Formula	Symmetry	Case	observed	Functional	Remark	Result
Ti3C2V	P63/mmc	-	-	DFT-HSE06	-	formation energy -0.61 eV per atom
SrPbMgO2ICl	Cm	-	-	DFT-HSE06	-	formation energy -1.99 eV per atom
In3Ga2P3As2	Imm2	+2% (001) biaxial strain, out-of-plane dimension fixed	-	MACE-MPA-0+D3(BJ) (machine-learned potential)	without LO-TO splitting	highest zone-center phonon frequency 326 cm⁻¹
Ca2HfSe4	I4/mmm	-	-	DFT-r2SCAN	-	volume 28.0 Å³ per atom
In3GaP3As	Cm	-1.2% biaxial strain in the (001) plane	-	DFT (LDA)	-	volume 23.8 Å³ per atom
MgGa2Se4	Fd-3m	in the MgSc2Se4 lattice	-	DFT-r2SCAN	-	lowest optical phonon at the zone centre (negative if imaginary) 53.95 cm⁻¹
Lu2In	P63/mmc	-	-	SevenNet-l3i5 (machine-learned potential)	without LO-TO splitting	highest zone-center phonon frequency 114 cm⁻¹
Sc2ZnGeO6	R-3	-	-	DFT-r2SCAN	-	volume 10.8 Å³ per atom
Ba3SnS4	Pmm2	-	-	HSE12s+SOC	-	computed smallest direct gap 1.246 eV; hole mass (harmonic mean over directions) 0.589 m_e
TiMo7	P4/mmm	-3% (001) biaxial strain	-	PET-OMat-S (machine-learned potential)	-	lowest optical phonon at the zone centre (negative if imaginary) 154.2 cm⁻¹
Li2SiS3	Cmc21	under 8 GPa	-	r2SCAN+D3(BJ)	-	static dielectric constant 6.3
thortveitite-type Sc2Si2O7	-	-3% (100) biaxial strain	unstrained Sc2Si2O7 (C2/m): volume = 11.47 Å³/atom (diffraction)	DFT (LDA)	-	volume 10.8 Å³ per atom
VTi2SiC4	P3m1	uniaxial [11-20] strain of -1.5%, laterally clamped	-	r2SCAN+rVV10	-	density of states within about 0.2 eV of the Fermi level 0.314 states/eV per atom
Cs3KAu4	Pm-3m	in the Cs3RbAu4 lattice	-	B3PW91	-	computed smallest direct gap 2.745 eV
NiCo3	Pmmm	-	-	DFT-PBEsol	-	bulk modulus 241 GPa
TaAu4	C2/m	-	-	DFT-HSE06	-	volume 17.2 Å³ per atom
Ga4AlP5	I-4m2	-	-	GFN1-xTB (tight binding)	without LO-TO splitting	highest zone-center phonon frequency 394 cm⁻¹
Mg2CdZnS4	I-42m	-	-	DFT-r2SCAN	-	mean electronic relative permittivity 4.542; long-wavelength refractive index (mean over directions) 2.131; birefringence (extraordinary less ordinary index) -0.032
Sr2CaSe3	P-3m1	-	-	DFT (LDA)	without LO-TO splitting	highest zone-center phonon frequency 236 cm⁻¹
NaZnP	P-6m2	-	-	DFT-PBEsol	-	elastic constant C13 5.19 GPa; elastic constant C33 53.84 GPa; elastic constant C44 6.97 GPa; Poisson's ratio (Hill average) 0.285
H2As2ZrO6	P-3m1	-	-	DFT-r2SCAN	doubtful: it includes the strain energy of another functional's geometry	formation energy -1.69 eV per atom
Ba2OsBiO6	R-3	under 3 GPa	-	HISS	not the ground state	volume 14.8 Å³ per atom
Sr2AsBr	R-3m	+1.2% biaxial strain in the (0001) plane	-	PET-OMAD-S (machine-learned potential)	-	energy relative to the unstrained cell 1.721 meV/atom; mean in-plane stress, positive in tension 0.714 GPa
TaW3Mo4	Pmmm	+0.75% biaxial strain in the (100) plane	-	OFR2	-	density of states within about 0.2 eV of the Fermi level 0.530 states/eV per atom